AmRu2P2 in I4/mmm, tetragonal; DFT (r2SCAN); total magnetic moment per atom 1.4 μ_B/atom
LiNbO3-type FeGaO3 in R3c, rhombohedral; DFT (r2SCAN); total magnetic moment per atom 0.0 μ_B/atom [measured: FeGaO3 (orthorhombic Pc2_1n, Pna21): saturation moment per atom 0.09 μB (ceramic, 5 K, vibrating sample magnetometry)]
SrMnTc2O6 in Pc, monoclinic; r2SCAN+U; total magnetic moment per atom 0.0 μ_B/atom
LiTlSn in F-43m, cubic; DFT (r2SCAN); total magnetic moment per atom 0.0 μ_B/atom